According to r2SCAN meta-GGA, AlIn3P4 (space group P-43m) (-1% uniaxial strain along [111]) has an atomic volume of 24 Å³/atom.
At the r²SCAN+SOC level, Nb4Co3Ir (space group I4/mmm) (-4.5% uniaxial strain along [110]) shows an atomic volume of 14 Å³/atom.
At the r2SCAN meta-GGA level, BaPb3Ga4O10 (space group P1) shows an atomic volume of 15 Å³/atom.
According to SOGGA, HgP₂ (space group I4₁22) has an atomic volume of 21 Å³/atom.
At the DFT-LDA level, LiZrIrGe (space group F-43m) shows an atomic volume of 15 Å³/atom.
At the DFT (PBEsol) level, Ga₂InLuN₄ (space group I4̄) shows an atomic volume of 13 Å³/atom.
At the DFT-LDA level, TaWRu3Co3 (space group P4mm) shows an atomic volume of 13 Å³/atom.
According to SCAN, Ga₃AuSr (space group I4mm) has an atomic volume of 21 Å³/atom.
At the DFT-LDA level, Cu₂RhW (space group P4/mmm) shows an atomic volume of 13 Å³/atom.
At the DFT-LDA level, A15 Ti3Ir (space group Pm-3n) shows an atomic volume of 15 Å³/atom. Experiment gives Ti3Ir (Pm-3n) a volume of 15.64 Å³/atom (diffraction).
At the PET-OMat-S (machine-learned potential) level, Ga₃NiRu₂ (space group P4/mmm) shows an atomic volume of 13 Å³/atom.
According to DFT (PBEsol), BeMg2ZnS4 (space group P-42m) has an atomic volume of 19 Å³/atom.
At the TM level, A15 niobium-germanium shows an atomic volume of 17 Å³/atom. When it is measured, the volume is 17.25 Å³/atom (diffraction).
According to DFT (PBEsol), ZrZn₂O₄ (space group Pbam) has an atomic volume of 12 Å³/atom.
At the N12 level, Sc₂HgSe₂Te₂ (space group C2) shows an atomic volume of 33 Å³/atom.
At the r2SCAN meta-GGA level, magnesium orthostannate (space group C2/m) shows an atomic volume of 13 Å³/atom.
According to HSE06 hybrid DFT, Cu₂HgCd₂S₅ (space group R3m) has an atomic volume of 22 Å³/atom.
According to optPBE-vdW, TiTe3 (space group P21/m) has an atomic volume of 28 Å³/atom.
According to rev-vdW-DF2, ordered CdS₀.₂Se₀.₂Te₀.₆ (space group R3m) has an atomic volume of 33 Å³/atom.
According to LAK, CdK₄As₂ (space group R3̄m) (at 6 GPa) has an atomic volume of 31 Å³/atom. As measured, CdK4As2 (R-3m) at ambient pressure has a volume of 38.42 Å³/atom (diffraction).
According to HSE06 hybrid DFT, ordered In₀.₅Al₀.₅P₀.₇₅As₀.₂₅ (space group P4̄m2) (+1.5% uniaxial strain along [110]) has an atomic volume of 24 Å³/atom.
At the r²SCAN+SOC level, Mo₂VTi₂ (space group R3̄m) shows an atomic volume of 15 Å³/atom.
According to r²SCAN+rVV10, PdIr (space group P4/mmm) has an atomic volume of 14 Å³/atom.
According to rVV10, Sn₃S₂Se₄ (space group P3m1) (+0.5% uniaxial strain along [0001]) has an atomic volume of 26 Å³/atom.
At the PET-MAD-S 1.6 (machine-learned potential) level, Al₅Sb₃Se₃ (space group Pmm2) shows an atomic volume of 28 Å³/atom.
At the DFT (PBEsol) level, indium(III) oxide (space group C2/m) shows an atomic volume of 13 Å³/atom. As measured, In2O3 (R-3c) has a volume of 12.61 Å³/atom (diffraction).
According to PBEsol+D3(BJ), gamma-Ge3N4 (space group Fd-3m) (+3% uniaxial strain along [111]) has an atomic volume of 10 Å³/atom.
According to SevenNet-l3i5 (machine-learned potential), WGeSi (space group C2/m) has an atomic volume of 15 Å³/atom.
At the r²SCAN+D3(BJ) level, WAlGaO₆ (space group P3̄1c) shows an atomic volume of 10 Å³/atom.
According to r2SCAN meta-GGA, Zn₂BeMgTe₄ (space group R3m) has an atomic volume of 28 Å³/atom.
According to DFT-LDA, ordered In₀.₂₅Ga₀.₇₅P₀.₇₅Sb₀.₂₅ (space group P3m1) has an atomic volume of 23 Å³/atom.
According to r2SCAN meta-GGA, MgHf2Ir (space group Fm-3m) has an atomic volume of 19 Å³/atom.